First-principles data

| compound | symmetry | system | functional | remark | computed smallest direct gap [eV] | measured |
|---|---|---|---|---|---|---|
| B2NP | P3m1 | +1% biaxial strain in the (10-10) plane | N12 | - | 0.939 | - |
| γ-GaSe | R3m, no. 160 | - | r²SCANh | - | 1.940 | band gap 2.1 eV (Photoluminescence) |
| GeGaAsSe | P3m1 | - | r²SCAN+rVV10 | - | 0.792 | - |
| AgCuZnGeTe4 | I-4 | -0.75% biaxial strain in the (001) plane | HSE06 | doubtful | 0.432 | - |
| CsNaSeF6 | P312, no. 149 | biaxial ε∥ = -2%, (0001) plane | DD-r²SCANH | - | 8.678 | - |
| CdZnS2 | P63mc | - | GW (G0W0@HSE06) | - | 2.904 | - |
| H2AlCl5 | P1 | - | DD-r²SCANH | - | 9.191 | - |
| Mg3NBi | Pm-3m | - | TASK | - | 2.268 | - |